formula, space group, case, observed, functional, remark, result
"In-Ga-Zn oxide (amorphous, 3:1:2 metal atomic ratio)", -, "In atom (bonded to 5 O at 2.07 to 2.41 Å), defect-free, quenched sample 4", -, r²SCAN with semicore states, "such values missed their lab check, which had only other elements; a learned potential made the glass; the sign means little, as η is near 1", quadrupole coupling C_Q of ¹¹⁵In 306 MHz
InGaZnO4, P2/m, "P on O's site, Ga and Zn ordered in rows, charge +1, on the O site with 2 Ga at 1.90 Å and 2 Zn at 1.99 to 2.34 Å, atom: Ga with 4 O at 1.87 to 2.31 Å and 1 P at 2.28 Å, 2.3 Å from the defect", -, PBEsol ΔSCF on r²SCAN geometries, "such values missed their lab check, which had only other elements", core-level Ga 2p binding-energy shift (relative to the perfect crystal) -0.06 eV
tetragonal (P42/nmc) HfO2 with Ca on 3.12% of the cation sites and compensating vacancies on 1.56% of the O sites, -, "clamped to the polar phase's (111) plane at 0% biaxial strain, in its own lowest orientation, one quasi-random Hf31CaO63 cell", -, r2SCAN, "the same calculation in r2SCAN+rVV10 missed its lab check; the tetragonal cell is distorted, and is tetragonal only on average; linear only in small fields", "mean static permittivity (at fixed strain) 37.2; static permittivity normal to the film (at fixed strain, with its fourfold axis at about 55° to the film's normal) 34.7; lowest principal static permittivity (at fixed strain) 20.6; middle principal static permittivity (at fixed strain) 40.4; highest principal static permittivity (at fixed strain) 50.5"
gas-phase dissociation InMe2(SiCl3) → InMe(SiCl3) + CH3, -, -, -, ωB97M-V//ωB97X-D3(BJ), not checked against measurements, bond dissociation energy at 0 K 2.71 eV
HMe-amd adsorbed on Si-terminated NiSi2(111), -, "HMe-amd: N,N'-dimethylacetamidine", -, r²SCAN+rVV10//rev-vdW-DF2, the same calculation in rev-vdW-DF2 missed its lab check on binding energies, harmonic free energy of adsorption at 10 Pa (200 °C) -0.22 eV; harmonic free energy of adsorption at 10 Pa (300 °C) 0.06 eV; harmonic free energy of adsorption at 10 Pa (400 °C) 0.33 eV
amorphous In-Zn oxide (In:Zn = 1:3), -, metal with a share of the trapped electrons at an O vacancy (charge 0), -, r2SCAN, "such values missed their lab check, which had only other elements; a learned potential made the glass; most sites may ionize in a larger cell; some sites include a lasting rearrangement of the glass", size of the quadrupole coupling C_Q of ¹¹⁵In (mean over 14 sites where that is In) 196 MHz; size of the quadrupole coupling C_Q of ¹¹⁵In (lowest of 14 sites where that is In) 109 MHz; size of the quadrupole coupling C_Q of ¹¹⁵In (highest of 14 sites where that is In) 291 MHz; scatter (1σ) of the size of the quadrupole coupling C_Q of ¹¹⁵In (over 14 sites where that is In) 52 MHz; size of the quadrupole coupling C_Q of ¹¹⁵In (mean over the 10 sites where it's bonded to 4 O) 192 MHz; size of the quadrupole coupling C_Q of ¹¹⁵In (mean over the 3 sites where it's bonded to 5 O) 185 MHz
H loss from SiH4* to form SiH3* and H* on the Si-terminated (111) facet of C54-type TiSi2 already bearing 8.8 Br adatoms per nm², -, 1.36 nm² cell, -, rev-vdW-DF2, "this method missed its lab check on clean surfaces' barriers; the surface itself rearranges; the layer rearranges into a lower form than its reference; the layer has a lower arrangement that the search missed; the barrier may be too high, as the path starts above the reactants' lowest state; counts from the reactant's rearranged layer; the top may be too high, as its layer is in a higher form than the reactant's; the search may have missed a lower arrangement of the layer; may include a further rebuilding of the surface; the layer is metastable", activation barrier from the adsorbed reactant 1.24 eV
the gas-phase dissociative electron attachment e⁻ + SO2Cl2 → SOCl2 + O⁻, -, -, -, ωB97M-V//ωB97X-D3(BJ), not checked against measurements, thermochemical threshold energy at 0 K 2.49 eV
ceria (CeO2), "Fm-3m, cubic", "La_{Ce} center, with the pure elements as reservoirs", -, rev-vdW-DF2 with HSE06 band edges, not checked against measurements, formation energy with Fermi level in mid gap 1.44 eV; most stable charge with Fermi level in mid gap -1 e
amorphous HfO2 surface bearing 6.7 OH groups per nm², -, "reaction HfCl4 → HfCl3* + Cl* at a full inhibitor layer of HCOOH (bound by HCOOH + OH* → CHO2* + H2O; 6.7 per nm²), less one molecule per cell,, 1.19 nm² cell, gas at 10 Pa", -, transition-state theory on r²SCAN+rVV10, "not checked against measurements; from a constrained structure, not a true saddle; one patch of a glass that a learned potential made; with estimated vibrations", "Arrhenius activation energy of the reaction from the adsorbed state (250 °C) 0.87 eV; log10 of the prefactor of the reaction from the adsorbed state in s⁻¹ (250 °C) 12.7; log10 of the rate constant of the reaction from the adsorbed state in s⁻¹ (250 °C) 4.3; log10 of the forward rate per site in s⁻¹, ignoring the reverse reaction (250 °C) 2.8"
hydrogen-terminated Ge(110) surface, -, "reaction GeH4(g) + H* → GeH3* + H2(g) (exchange with a surface group; the molecule's Ge atom gives one of its own H atoms to the leaving group, and takes the surface's) at a surface Ge atom, 1.36 nm² cell", -, HSE06-D3(BJ)//r²SCAN+rVV10, not checked against measurements, "adsorption energy before reaction (negative if bound) -0.22 eV; reaction energy (from the separated reactants to the separated products) -0.48 eV; reaction energy (from the separated reactants to the adsorbed products, before desorption) -0.54 eV; desorption energy of the gaseous product 0.06 eV"
ring-C6 adsorbed on Si-terminated TaSi2(10-12), -, ring-C6: a ring of bare carbon atoms, -, rev-vdW-DF2, the surface itself rearranges, net Bader charge on the adsorbate -3.93 e; work function change on adsorption (one adsorbate per 1.53 nm²) -0.12 eV; highest harmonic wavenumber of the adsorbate 1250 cm-1
NbAs, "I41md, tetragonal", "free-standing (100) nanofilm (thickness 0.69 nm), 4 atomic layers, with 2.4 H atoms/nm² adsorbed in an ordered layer on the top face", -, r2SCAN, -, height of H above the film's highest atom 0.61 Å; shortest distance from adsorbed H to Nb 2.01 Å
dissociation of adsorbed Al(CH3O)(CH3) into adsorbed Al(CH3O) and CH3 on the Al-terminated Al3Ta(110) surface, -, -, -, harmonic transition-state theory on r²SCAN+rVV10//rev-vdW-DF2, the same calculation in rev-vdW-DF2 missed its lab check on barriers, "log10 of the forward rate constant in s⁻¹ (200 °C) 0.6; log10 of the forward rate constant in s⁻¹ (300 °C) 2.6; log10 of the forward rate constant in s⁻¹ (400 °C) 4.0; log10 of the backward rate constant in s⁻¹ (300 °C, per site at unit coverages) 12.1"
pristine AlN(10-10), -, "surface N atom (bonded to H and 3 Al; level with the adsorbate-free surface's top heavy atom) beside reacted H2O (split into OH (on Al) and H (on N)), coverage 1.08 per nm²", -, PBEsol ΔSCF on r²SCAN+rVV10 geometries, "its lab check passed, but had no case like this; other products may be lower", "core-level N 1s binding energy (from the vacuum level of the adsorbate-free surface, calibrated to one measured line) 402.42 eV; core-level N 1s binding-energy shift (relative to the substrate's own line) 1.06 eV"
pair of neutral Na and La atoms in vacuum, -, "lowest electronic state found, head-on collision, by centre-of-mass energy", -, scalar-relativistic CCSD(T), "not checked against measurements; less sure, as one determinant describes the pair poorly", distance of closest approach (at 1 eV) 2.363 Å; distance of closest approach (at 3 eV) 2.058 Å
pair of neutral Ag and La atoms in vacuum, -, "lowest electronic state found, relative to the separate atoms", -, scalar-relativistic PBE0, not checked against measurements, interaction energy (1.4 Å apart) 44.97 eV; interaction energy (1.5 Å apart) 29.34 eV; interaction energy (1.6 Å apart) 19.12 eV; interaction energy (1.8 Å apart) 7.912 eV; interaction energy (2 Å apart) 2.892 eV; interaction energy (2.2 Å apart) 0.450 eV
hexagonal CdSe, -, "Zn_{i} center, in the growth that favours it most, with chemical potentials relative to the elements of -0.2 eV for Zn", -, r²SCAN+rVV10 with HSE06 band edges, a lower state may be missing; not checked against measurements, formation energy with Fermi level at valence band top (charge 0) 2.00 eV
the gas-phase silylation ZrCl4 + SiHCl3 → Zr(SiCl3)Cl3 + HCl, -, -, -, ωB97X-D3(BJ), -, Zr-Si distance (new bond in the first product) 2.64 Å; Zr-Si Mayer bond order (new bond in the first product) 0.79; Hirshfeld charge on the Zr in the first product 0.50 e; H-Cl distance (new bond in the second product) 1.28 Å; H-Cl Mayer bond order (new bond in the second product) 0.99
polar orthorhombic (Pca21) ZrO2 with La on 6.25% of the cation sites and compensating vacancies on 1.56% of the O sites, -, "(001) film at +2% biaxial strain, one quasi-random Zr30La2O63 cell", -, LDA, not checked against measurements, lattice constant a 5.344 Å; lattice constant b 5.142 Å; lattice constant c 5.008 Å
pair of neutral Kr and Mo atoms in vacuum, -, "lowest electronic state found, spin-unrestricted", -, scalar-relativistic r²SCAN, -, expectation value of S² (0.7 Å apart) 2.01; expectation value of S² (0.8 Å apart) 2.01; expectation value of S² (0.9 Å apart) 2.01; expectation value of S² (1 Å apart) 2.04; expectation value of S² (1.1 Å apart) 2.01; expectation value of S² (1.2 Å apart) 0.00
Cl-passivated 2×1 Si(100) surface with each dimer atom capped by a single Cl, -, "one impact of a neutral 5 eV Cl atom, incident along the normal, aimed at a point 0.1 Å from the highest Si atom, on a line that passes 0.75 Å from Cl 1.9 Å above the top and 0.10 Å from Si at the top, slab at 0 K", -, r²SCAN+rVV10 on r²SCAN geometries, "not checked against measurements; one trajectory, not a mean", "lasting energy change (of the relaxed slab holding the Cl and whatever left it, at rest, over the untouched slab and the free projectile) -1.52 eV"
α-Si3N4, -, "Sn_{Si} center, on the 6c site with 4 N neighbours at a mean 1.74 Å, with the pure elements as reservoirs", -, rev-vdW-DF2 with HSE06 band edges, not converged with the cell's size; not checked against measurements, formation energy with Fermi level in mid gap 4.39 eV; most stable charge with Fermi level in mid gap 0.00 e
amorphous-phase TiSi2O6, -, "one H2 molecule, at one cell's bottleneck, in a ring of 2 Ti, 4 Si and 6 O atoms, centred 1.94 Å from the nearest atom of the undisturbed glass, closest contact H to O 2.26 Å", -, r²SCAN on r²SCAN+rVV10 geometries, not checked against measurements; a learned potential made the glass, "barrier to permeation (highest point of the easiest path through the glass, relative to the free gas) 0.43 eV"
Ruddlesden-Popper phase Sr4Ti3O10, -, "(001) film clamped to the lattice of SrMoO3, space group Aea2", -, LDA, not checked against measurements, strain energy relative to the stress-free cell 120.5 meV per formula unit; mean in-plane stress (positive if tensile) 4.7 GPa; imposed biaxial strain (positive if tensile) 1.82 %
gaseous ZnMe(OtBu), -, name: (tert-butoxo)(methyl)zinc, -, ωB97X-D3(BJ), -, zero-point energy 4.399 eV
AlH3 adsorbed on Ni(111), -, -, -, rev-vdW-DF2, this method missed its lab check, adsorption energy (negative if bound) -2.49 eV; formation energy (against Al(s) and H2(g)) -1.11 eV
β-Ga2O3, "C2/m, monoclinic", "Li_{Ga} center, on the Ga site with 4 O neighbours at a mean 1.84 Å, net spin 3 μB at charge +1 and 2 μB at charge 0, in a metastable form at charge 0", -, HSE06, the spin is unsure; such values missed their lab check, "relaxation energy (charge +1, from the geometry of charge 0) 1.16 eV; Huang Rhys factor (charge +1, from the geometry of charge 0) 27; effective phonon energy (charge +1, along the +1/0 configuration coordinate) 37 meV; relaxation energy (charge 0, from the geometry of charge +1) 1.04 eV; Huang Rhys factor (charge 0, from the geometry of charge +1) 22; effective phonon energy (charge 0, along the +1/0 configuration coordinate) 40 meV"
B2 YMg, "Pm-3m, cubic", -, a = 3.797 Å (diffraction), r2SCAN, -, lattice constant a 3.815 Å
gas-phase reaction cyclo[CH(SiH3)CHCHCHCH] → cyclo[C(SiH2)CHCHCHCH] + H2, -, -, -, rev-vdW-DF2//PBE0-D3(BJ), not checked against measurements, reaction enthalpy at 298 K 160.0 kJ/mol
hydroxylated bixbyite Y2O3(111) substrate with 3.1 × 10¹⁴ bridging OH groups/cm², -, "Si atom (in C3H9Si; bonded to 3 C, and to O of the surface) of the adsorbed product of the step O-H* + SiMe3(NMe2) → O-SiMe3* + HNMe2, coverage 0.52 per nm²", -, r²SCAN ΔSCF on r²SCAN+rVV10 geometries, "its lab check passed, but had no case like this; the product may have lower forms", "core-level Si 2p3/2 binding energy (from the vacuum level of the adsorbate-free surface, calibrated to one measured line) 104.91 eV"
"initially bare ZrO2(-111) (monoclinic phase), 6.8 O/nm² exchanged, 2 Cl in for every O out", -, 1.33 nm² cell, -, HSE06//r²SCAN+rVV10, "a rebuilt layer, which a real surface needn't reach", highest occupied level of the slab (relative to vacuum) -8.60 eV; lowest unoccupied level of the slab (relative to vacuum) -4.21 eV